DFT results

Calculations on a neutral Te monovacancy (VTe) (site 1 of 2) in Te2Se7 (P1) (36-atom cell) with GGA-PBEsol yield a mean radial shift ⟨Δr⟩ of the defect's first neighbours (negative if inward) of -0.115 Å and a largest displacement of a host atom of 0.252 Å. In experiments on Bi2S3 (Pnma), the volume is 25.35 Å³/atom (diffraction). With PET-OMat-S (machine-learned potential), we obtain for bismuthinite (Bi2S3) a volume of 26.4 Å3/atom. Calculations on a neutral Sn monovacancy (VSn) in a sheet of SnO (36-atom cell, O-rich) with GGA-PBEsol (remark: doubtful) yield a defect formation energy of 0.60 eV. Calculations on a substitutional Y impurity at the Ta site (YTa) (next to 3 S and 3 Se) in TaWS2Se2 (P3m1) (1 in 6) with optB88-vdW yield an electronic DOS in a window of about ±0.4 eV centered on the Fermi energy of 0.298 states/eV per atom. With GGA-PBEsol, we obtain for Sb substituting for Ge (site 2 of 5) in Ge5SiN8 (Pm) (1 in 10) a cell length a of 8.069 Å, a b lattice parameter of 3.099 Å, a cell parameter along the c axis of 7.926 Å, an average bond length at the dopant site (4 nearest neighbors) of 2.048 Å and a volume change per atom of 2.299 %. Calculations on a neutral Cl monovacancy (VCl) (site 6 of 7) in ordered BaI0.25Cl1.75 (Pm) (24-atom cell, from the pure elements) with r2SCAN+D4 (remark: doubtful: it includes the strain energy of another functional's geometry) yield a defect formation energy of 4.57 eV. With GGA-PBEsol, we obtain for PtHg4 (Im-3m) an electronic DOS in a window of about ±0.4 eV centered on the Fermi energy of 0.186 states/eV per atom. With GGA-PBE, we obtain for PdNiIn3 (P3m1) (remark: doubtful: it includes the strain energy of another functional's geometry) an E_f of -0.24 eV atom⁻¹. Calculations on ScVSi2S2 (P4mm) with r²SCAN yield an electronic DOS in a window of about ±0.4 eV centered on the Fermi energy of 0.408 states/eV per atom. Calculations on Ge4Se3S (R3m) with GLLB-SC yield a CBM effective mass of 0.33 m0. With PET-MAD-S 1.6 (machine-learned potential), we obtain for a neutral native C interstitial (C(i)) in TaSi3C4 (P3m1) (32-atom cell, from the pure elements) a defect formation energy of 2.74 eV. With r²SCAN, we obtain for an ordered TlCl0.5Br0.5(11-20) slab (R-3m) (9.1 Å film) (remark: doubtful: it includes the strain energy of another functional's geometry) a surface energy of 0.14 J/m². With PW91, we obtain for the (110) facet of coloradoite (HgTe) (11.5 Å film) (remark: doubtful: it includes the strain energy of another functional's geometry) a surface energy of 0.12 J/m². With HSE06@PBE, we obtain for a substitutional K impurity at the Na site (KNa) in NaLuS2 (R-3m) (1 in 7) a calculated max. energy gap near EF of 3.360 eV and a calculated E_LUMO − E_HOMO of 3.360 eV. Calculations on a GeCo(110) slab (Pm-3m) (10.4 Å film) with LDA yield an electronic DOS in a window of about ±0.2 eV centered on the Fermi energy of 0.814 states/eV per atom, an electron spin polarization in an energy window around EF of -0.86 % and a highest spin magnetic moment among all atomic sites of 0.506 μ_B. With r²SCAN, we obtain for an AgAuIn2O4(11-20) slab (P-6m2) (4.9 Å film) an electron affinity (EA) of 4.40 eV.